First-principles data

crystal  symmetry  system  measured  theory  remark  volume [Å³ per atom]
CuI2Rb3  Immm, orthorhombic  -  -  PBEsol  -  46.7
Au5Sr  F-43m, cubic  -  Au5Sr (P6/mmm): volume = 21.10 Å³/atom (diffraction)  PBEsol  -  19.8
H  P63/mmc, hexagonal  -  -  PET-MAD-S 1.6+D3(BJ) (machine-learned potential)  doubtful: it relaxed to a cell whose proportions differ from the given one's by over 8%  13.2
Ag2Au3Cu  C2/m, monoclinic  -  -  HSE06  -  16.7
Al4CoRu2  R-3m, rhombohedral  -2% axial strain in the [11-20] direction  -  PET-OMat-S (machine-learned potential)  -  14.4
PbZn4S2Se3  R3m  -  -  HSE06  -  24.5
FrGaO2  I-42d, tetragonal  -  -  HSE06  -  18.5
HgOSeY  C2, monoclinic  -  -  PBEsol  -  20.6
Pb3Te5Zn2  I-4m2, tetragonal  -  -  PBEsol  -  37.6
Br2O2Sr2Zn  C2/m, monoclinic  -  -  PBEsol  -  21.3
Cl3Mo  R-3c, rhombohedral  -  Cl3Mo (C2/c): volume = 22.32 Å³/atom (diffraction)  r2SCAN  not the ground state  22.7
O3TiZn  Cmc21, orthorhombic  -  -  PBEsol  -  10.5
Be4O3S  Amm2, orthorhombic  -  -  r2SCAN+rVV10  -  8.8
LiCdInSe3  P1  -  -  r2SCAN+D3(BJ)-ATM  -  26.6
BiK2Mg2Sb  P4mm, tetragonal  -  -  HSE06  -  32.9
B6NP5  Pmm2, orthorhombic  -  -  GFN1-xTB (tight binding)  -  10.9